First-principles data

[r2SCAN] In2Ge2S7 [Fd-3m], at 4 GPa: a = 12.00 Å, calculated density = 4.609 g/cm³, average nearest-neighbor distance = 2.419 Å, shortest In–neighbor distance in the first coordination shell = 2.598 Å, longest In bond length in the first coordination shell = 2.904 Å, relative change in volume ΔV/V0 = -4.190 %
[HSE06+D3] C2N4O4S3 [C2/c]: a = 14.39 Å, cell parameter along the b axis = 8.450 Å, c-axis length = 8.608 Å, calculated density = 1.951 g/cm³, average nearest-neighbor distance = 1.370 Å, angle β between the conventional lattice vectors a and c = 128.6 deg [experiment: b = 8.436 Å (single crystal, 293 K, single-crystal X-ray diffraction, on the paper's own axes)]
[PBEsol] TlCdCrCl6 [P312]: a = 6.482 Å, c-axis length = 6.816 Å, calculated density = 3.893 g/cm³, average nearest-neighbor distance = 2.456 Å
[r2SCAN] Ga2Al6N4Sb3As [Cm]: a = 12.96 Å, cell parameter along the b axis = 8.222 Å, c-axis length = 6.267 Å, calculated density = 4.522 g/cm³, average nearest-neighbor distance = 2.139 Å, angle β between the conventional lattice vectors a and c = 118.7 deg
[PBEsol] CsMnBr3 [P63/mmc], +1% biaxial strain parallel to (0001) (remark: not the ground state): a = 7.620 Å, c-axis length = 6.382 Å, calculated density = 4.425 g/cm³, average nearest-neighbor distance = 2.887 Å, shortest Mn–neighbor distance in the first coordination shell = 2.655 Å, longest Mn bond length in the first coordination shell = 2.655 Å [experiment: unstrained CsMnBr3 (CsNiCl3 type, P63/mmc): density = 4.33 g/cm³ (X-ray density); unstrained CsMnBr3 (P63/mmc): a = 7.618, c = 6.519 Å (powder X-ray diffraction)]
[HSE06] Ba2HfOS3 [Immm], +0.5% biaxial strain parallel to (001): a = 4.135 Å, cell parameter along the b axis = 5.050 Å, c-axis length = 16.19 Å, calculated density = 5.555 g/cm³, average nearest-neighbor distance = 2.586 Å, shortest O–neighbor distance in the first coordination shell = 2.068 Å
[r2SCAN+D3(BJ)] WSSe [P-6m2]: a = 3.231 Å, c-axis length = 12.74 Å, calculated density = 8.499 g/cm³, average nearest-neighbor distance = 2.469 Å, shortest W–neighbor distance in the first coordination shell = 2.419 Å, longest W bond length in the first coordination shell = 2.518 Å
[HSE06] Hg2MgSTe2 [I-4m2], -0.5% biaxial strain parallel to (110): a = 4.486 Å, c-axis length = 18.73 Å, calculated density = 6.280 g/cm³, average nearest-neighbor distance = 2.697 Å, shortest S–neighbor distance in the first coordination shell = 2.623 Å, longest S bond length in the first coordination shell = 2.623 Å
[PBEsol] BaSrCo4O8 [P-3], -3% uniaxial strain parallel to [0001]: a = 5.310 Å, c-axis length = 7.877 Å, calculated density = 5.082 g/cm³, average nearest-neighbor distance = 1.928 Å, shortest Sr–neighbor distance in the first coordination shell = 2.453 Å, longest Sr bond length in the first coordination shell = 2.453 Å
[r2SCAN] Ba2Cu3O5 [Immm]: a = 3.779 Å, cell parameter along the b axis = 3.981 Å, c-axis length = 18.34 Å, calculated density = 6.563 g/cm³, average nearest-neighbor distance = 2.111 Å
[r2SCAN] Ni8Si [I4/mmm]: a = 7.343 Å, c-axis length = 3.491 Å, calculated density = 8.780 g/cm³, average nearest-neighbor distance = 2.427 Å
[r2SCAN+rVV10] MnN2Se2 [P-3m1], +1.5% biaxial strain in the (0001) plane: a = 3.584 Å, c-axis length = 9.845 Å, calculated density = 3.651 g/cm³, average nearest-neighbor distance = 1.936 Å, shortest N–neighbor distance in the first coordination shell = 1.108 Å, longest N bond length in the first coordination shell = 1.108 Å
[r2SCAN] W3Ti2Si2C7 [R3m], -1% uniaxial strain along [0001]: a = 3.209 Å, c-axis length = 57.42 Å, calculated density = 7.662 g/cm³, average nearest-neighbor distance = 1.964 Å, shortest Ti–neighbor distance in the first coordination shell = 1.973 Å, longest Ti bond length in the first coordination shell = 2.135 Å
[r2SCAN] Cd2Sn2PSb3 [C2]: a = 14.05 Å, cell parameter along the b axis = 6.436 Å, c-axis length = 6.375 Å, calculated density = 5.511 g/cm³, average nearest-neighbor distance = 2.665 Å, angle β between the conventional lattice vectors a and c = 116.2 deg
[r2SCAN] Ba3NiRu2Ir3As6 [F222], -1.2% biaxial strain parallel to (100): a = 5.870 Å, cell parameter along the b axis = 12.61 Å, c-axis length = 17.05 Å, calculated density = 8.947 g/cm³, average nearest-neighbor distance = 2.605 Å, shortest Ir–neighbor distance in the first coordination shell = 2.410 Å
[r2SCAN] Ag2InBi3 [Amm2], +0.5% biaxial strain in the (001) plane: a = 3.463 Å, cell parameter along the b axis = 5.121 Å, c-axis length = 18.09 Å, calculated density = 9.910 g/cm³, average nearest-neighbor distance = 2.995 Å, shortest Bi–neighbor distance in the first coordination shell = 3.036 Å
[r2SCAN] Bi6S2Te7 [C2/m]: a = 21.63 Å, cell parameter along the b axis = 4.337 Å, c-axis length = 14.56 Å, calculated density = 7.033 g/cm³, average nearest-neighbor distance = 2.968 Å, angle β between the conventional lattice vectors a and c = 130.1 deg
[r2SCAN] Ti12CO3N2 [Cmm2], at 2.5 GPa: a = 6.969 Å, cell parameter along the b axis = 6.978 Å, c-axis length = 9.040 Å, calculated density = 5.004 g/cm³, average nearest-neighbor distance = 2.053 Å, shortest Ti–neighbor distance in the first coordination shell = 2.029 Å
[HSE06+D3] Ge2Sn2S5Se3 [P3m1], at 2 gigapascals: a = 3.564 Å, c-axis length = 23.20 Å, calculated density = 5.073 g/cm³, average nearest-neighbor distance = 2.510 Å, ⟨dNN⟩ (Ge site, 6-fold coordination) = 2.485 Å
[r2SCAN] Ta5Mn3 [P4/mmm]: a = 3.081 Å, c-axis length = 12.80 Å, calculated density = 14.61 g/cm³, average nearest-neighbor distance = 2.650 Å
[PBEsol] Mn4Ir3PtSn4 [P-43m], spins parallel: a = 6.078 Å, calculated density = 10.85 g/cm³, average nearest-neighbor distance = 2.624 Å
[r2SCAN] InGaP2 [P3m1]: a = 4.000 Å, c-axis length = 19.87 Å, calculated density = 4.460 g/cm³, average nearest-neighbor distance = 2.422 Å, shortest Ga–neighbor distance in the first coordination shell = 2.361 Å, longest Ga bond length in the first coordination shell = 2.427 Å
[PBEsol] L21 ZrCo2Ga: a = 5.977 Å, calculated density = 8.674 g/cm³, average nearest-neighbor distance = 2.588 Å
[HSE06] Ba2HgAs2 [Cmc21], -1.6% biaxial strain parallel to (001): a = 4.532 Å, cell parameter along the b axis = 17.22 Å, c-axis length = 8.242 Å, calculated density = 6.457 g/cm³, average nearest-neighbor distance = 2.955 Å, shortest Ba–neighbor distance in the first coordination shell = 3.202 Å